Simulation summary

At the DFT (PBE) level, ScAlO₃ in R3̄c shows an atomic volume of 9.7 Å3/atom. Measurements on ScAlO3 (Pnma) find a volume of 9.30 Å³/atom (293 K, diffraction).
According to SevenNet-0 (machine-learned potential), BaCaZrTiO₆ in F4̄3m has an atomic volume of 13.6 Å3/atom.
At the DFT (PBEsol) level, MgZn₂HgTe₄ in I4̄2m shows an atomic volume of 30.7 Å3/atom.
At the DFT (PBEsol) level, AuCuIn₈ in C222 shows an atomic volume of 23.3 Å3/atom.